DFT results

## GaCuMgCa (C2/m)
r2SCAN results
interband ε2 (3 eV): 8.4
interband ε2 (5 eV): 4.3

## Zr3Hf2Sc (P-62m)
r2SCAN results
volume: 23.2 Å³/atom

## MnMg2Ba2F10 (C2/m)
r2SCAN+U results
elastic constant (C44): 33.8 GPa
elastic constant (C55): 17.8 GPa
elastic constant (C66): 38.2 GPa
elastic constant (C15): -4.1 GPa
elastic constant (C25): 2.6 GPa
elastic constant (C35): 9.4 GPa

## Pd3MgCa2 (R-3m)
r2SCAN results
bulk modulus: 78 GPa

## Ni3YSi (P4mm)
r2SCAN results
volume: 14.4 Å³/atom

## NaTl2PuCl6 (P21/c)
r2SCAN+U results
magnetisation: 0.20 T

## CoScY2Ca (P4/mmm)
r2SCAN results
volume: 28.6 Å³/atom

## Zr5Ru4Pt (P4/mmm)
r2SCAN results
wavelength (dip in reflectance): 460 nm
reflectance (dip in reflectance): 44 %

## Ga4Sn (C2/m)
r2SCAN results
states at the Fermi level per eV per atom of its element (Ga 4s): 0.060
states at the Fermi level per eV per atom of its element (Ga 4p): 0.21
states at the Fermi level per eV per atom of its element (Sn 5s): 0.080
states at the Fermi level per eV per atom of its element (Sn 5p): 0.35

## C7H5NO3S (P2_1/c)
r2SCAN+rVV10 shifted to the HSE06 gap results
refractive index at 589 nm (at 34° from a): 1.64
refractive index at 589 nm (along b): 1.87
refractive index at 589 nm (at 47° from c): 1.96

## GaMnCo2 (P4/mmm)
r2SCAN results
formation energy: -0.18 eV/atom
lab value: GaMnCo2 (Fm-3m): formation enthalpy -120 kJ/mol (powder, 298 K, high-temperature direct synthesis calorimetry)

## TcKCsF6 (P-31c)
r2SCAN results
electrons per atom (filled shells, F 2p): 5.6
band centre from the valence band top (filled shells, F 2p): -3.90 eV

## SrPdAuGa2 (P4/nmm)
r2SCAN results
quadrupole coupling size (Pd): 132 MHz
highest NQR line (Pd): 39.6 MHz

## CaSr2F7 (C2/m)
r2SCAN results
volume: 14.1 Å³/atom

## C12H16MgO8 (P2_1/c)
r2SCAN+rVV10 results
electron density of states mass: 10 m_e
effective density of conduction states at 300 K: 8.3e+20 per cm³
distance to the next conduction band: 0.00 eV
hole mass: 45 m_e
hole density of states mass: 16 m_e
effective density of valence states at 300 K: 1.6e+21 per cm³

## Mo2SmSbO9 (C2/c)
r2SCAN results
remark: 4f levels left out
gap slope with pressure: -39.1 meV/GPa
calculated gap slope with log volume: 1.88 eV
calculated least direct gap slope with log volume: 1.93 eV
hydrostatic bulk modulus: 48.1 GPa